DFT results

cubic Hf$_3$N$_4$ [I$\bar{4}$3d] by r2SCAN+rVV10 → net magnetic moment 0.0 μB/atom
hexagonal Fe$_4$NaKO$_7$ [P6$_3$mc] by r²SCAN → calculated band gap 1.7 eV
hexagonal PtUAs [P6$_3$/mmc], element: H by r²SCAN → mean binding energy of H in the voids 0.16 eV per atom, swelling on filling with H 1.5 %, H atoms taken up per formula unit 0.5
trigonal Si$_4$BiAs$_5$ [P$\bar{3}$m1] by r2SCAN+rVV10 → volume 24 Å³/atom
orthorhombic VOBr$_2$ [Ama2] by r2SCAN+U → formation energy -1.5 eV/atom
orthorhombic Cu$_3$PS$_4$ [Pmn2$_1$] by DD-r2SCANH with spin-orbit coupling → calculated band gap 2.2 eV
LiVCl3 [P6322] by r2SCAN+U → largest atomic moment 2.45 μB, magnetisation 0.00 T, lead of parallel spins over the best other order -124 meV per magnetic atom
monoclinic BeHg$_3$Te$_2$Cl$_4$ [Cm], non-spin-polarized by r2SCAN+rVV10 → density 5.98 g/cm³, cohesive energy 2.52 eV/atom
trigonal HfCaF$_6$ [P$\bar{3}$1c] by HSE → formation energy -4.0 eV/atom
hexagonal SnHgSr [P6$_3$mc] by r²SCAN → volume 29 Å³/atom
stannite Cu2MnSnSe4 [I-42m] by r2SCAN+rVV10 → formation energy -0.5 eV/atom
BaLu2S4 [Cmcm] by r2SCAN+rVV10 (remark: the crystal is unstable) → energy to give off solid S 3.58 eV per S atom
α-Al$_2$O$_3$ [R$\bar{3}$c] by r2SCAN+U → volume 8 Å³/atom; vs experimental value: volume = 8.47 Å³/atom (300 K, diffraction)
hcp Ni [P63/mmc] by r²SCAN → largest atomic moment 0.79 μB, magnetisation 0.80 T, size of the spin polarisation at Fermi level 81 %, lead of parallel spins over the best other order 38.8 meV per magnetic atom; vs experimental value: Ni (Fm-3m): saturation magnetisation = 0.609 T (300 K); Ni (fcc, Fm-3m): ordered moment = 0.6 μB (for Ni, 0 K, neutron diffraction)
tetragonal GaPt$_5$FeMn$_3$ [P4/nmm] by r²SCAN → density 14.45 g/cm³, energy above competing phases 2 meV/atom, cohesive energy 5.22 eV/atom, states at Fermi level 0.17 per eV per atom
tetragonal UOTe [P4/nmm] by r²SCAN → net magnetic moment 0.7 μB/atom
MgPd2Bi [Fm-3m] by GGA-PBE → volume 19 Å³/atom
CsTlBaTe3 [Cmcm] by HSE → calculated least direct gap 0.98 eV
hexagonal BiAgCa [P6$_3$/mmc] by r²SCAN → shear modulus 21 GPa, Young's modulus 55 GPa
CoSO4 [I-4] by PBEsol+U+V (U and V by linear response) → band gap by PBEsol+U+V 4.97 eV
rhombohedral Fe-I boracite (Fe$_3$B$_7$O$_{13}$I) by r2SCAN+U → bulk modulus 150 GPa
orthorhombic Al$_2$PdMg [Cmcm] by r²SCAN → density 4.48 g/cm³, energy above competing phases 6 meV/atom, cohesive energy 3.79 eV/atom, states at Fermi level 0.28 per eV per atom
K2TcF6 [P-3m1] by r²SCAN → largest atomic moment 1.72 μB, magnetisation 0.00 T, lead of parallel spins over the best other order -1 meV per magnetic atom
trigonal ZrMgI$_4$ [P3m1] by HSE → calculated least direct gap 1.34 eV